Cd2STe (P-4m2) by PBE+D3 (remark: without LO-TO splitting) => highest-frequency Γ mode without LO–TO splitting 234 cm-1
fcc calcium by r2SCAN => elastic stiffness c44 16.76 GPa, isotropic Poisson ratio (VRH) 0.287, longitudinal sound velocity v<sub>l</sub> (polycrystalline) 4.435 km s⁻¹, polycrystalline transverse sound velocity 2.424 km s⁻¹, Debye temperature from elastic constants 229.3 K; vs expt.: C44 = 14 GPa (single crystal), Poisson's ratio = 0.31 (polycrystal, 295 K), longitudinal speed of sound = 4.39 km/s, transverse speed of sound = 2210 m/s, or 2.21 km/s (α (Cu type, fcc)), Debye temperature = 230 K (compiled low-temperature limit)
LuO<sub>8</sub>ScTa<sub>2</sub> (I-4, no. 82) by MACE-MPA-0 (machine-learned potential) => average volume per atom 11.7 Å³ per atom
AsFSn (F-43m, no. 216), at 3 GPa by r²SCANh (remark: doubtful: the run may have ended in a false, metastable or unconverged electronic or spin state) => computed VBM–CBM gap 0.25 eV
C, sheet, +1.5% uniaxial strain along a shortest lattice vector by LCBOP (force field) (remark: without LO-TO splitting) => highest-frequency Γ mode without LO–TO splitting 1522 cm-1
VTaC2 (P-6), -2.4% biaxial strain in the (11-20) plane by MACE-MPA-0 (machine-learned potential) => average volume per atom 10.9 Å³ per atom
C40 tungsten disilicide, (0001)-plane biaxial strain: -3.6% by PBE => strain energy E<sub>s</sub> 51.90 meV per atom, mean biaxial stress (tension positive) -18.08 GPa
P<sub>4</sub>TlY<sub>3</sub>Zn (P-43m, no. 215), uniaxial strain ε = +1.6% along [111] by PBE => average volume per atom 30.3 Å³ per atom
GaAlBN3 (Cm), at 16 GPa by r²SCAN+D3(BJ) => maximum distance from N to its first-shell neighbors 1.827 Å, volume change -7.334 %
ordered Sb<sub>0.5</sub>P<sub>1.5</sub>Al (P3m1, no. 156) by LDA => ΔH<sub>f</sub> -0.18 eV/atom
GdKSeTe (R3m, no. 160), (0001)-plane biaxial strain: +2.25% by PBE => largest local magnetic moment (spin contribution) 6.759 Bohr magnetons, strain energy E<sub>s</sub> 6.250 meV per atom, mean biaxial stress (tension positive) 1.350 GPa
HgSeTeZn (R3m, no. 160), keeping the CdZnSeTe lattice by PBEsol => lowest Γ-point phonon frequency excluding acoustic modes (imaginary reported as negative) 28.67 cm-1
MgPbSeTe (R3m, no. 160) by SevenNet-l3i5 (machine-learned potential) => lowest Γ-point phonon frequency excluding acoustic modes (imaginary reported as negative) 49.83 cm-1
ordered Sn<sub>0.5</sub>Si<sub>0.5</sub>Pb<sub>2</sub> (P3m1, no. 156) by AM05 (remark: doubtful: it includes the strain energy of another functional's geometry) => ΔH<sub>f</sub> 0.35 eV/atom
cristobalite-type boron arsenate (I-4, no. 82), uniaxial strain ε = +2% along [110] by PET-OMAD-S+D3(BJ) (machine-learned potential) => lowest Γ-point phonon frequency excluding acoustic modes (imaginary reported as negative) 207.3 cm-1
CuGaOSe (P3m1), on the lattice of CuGaOTe by PBEsol (remark: doubtful) => average band velocity magnitude at E<sub>F</sub> 3.331 10⁵ m/s
ZrTiO4 (Cmmm), +2% biaxial strain in the (001) plane by PET-MAD-S 1.6 (machine-learned potential) => average volume per atom 11.9 Å³ per atom
ordered Ge<sub>0.5</sub>Si<sub>0.5</sub>O<sub>2</sub> (Cmmm, no. 65) by GW (G0W0 from PBE) => computed smallest valence-to-conduction band gap at the same k-point 5.171 eV
AsSbSeTe<sub>2</sub>, free-standing 2D crystal by PBE => electron affinity (EA) 4.29 eV
SSeSn (P6<sub>3</sub>mc, no. 186), (0001)-plane biaxial strain: +0.8% by B3PW91 => computed VBM–CBM gap 1.57 eV; vs expt.: SSeSn (alloy, P-3m1): band gap = 1.59 eV (nanostructure, diffuse reflectance)
ordered AlSe<sub>0.625</sub>S<sub>0.375</sub> (Pm, no. 6), (001)-plane biaxial strain: +2.4% by HSE06@PBE => computed VBM–CBM gap 1.72 eV
ordered HfS<sub>1.5</sub>Se<sub>0.5</sub>, free-standing 2D crystal by PBEsol => computed VBM–CBM gap 0.74 eV
C<sub>3</sub>Hf<sub>3</sub>NTi (R3m, no. 160), +2% biaxial strain in (0001), no Poisson relaxation by PBE => computed VBM–CBM gap 0.00 eV
Mn3Co2NiGe6 (Cmmm) by MACE-MPA-0 (machine-learned potential) => ΔH<sub>f</sub> -0.19 eV/atom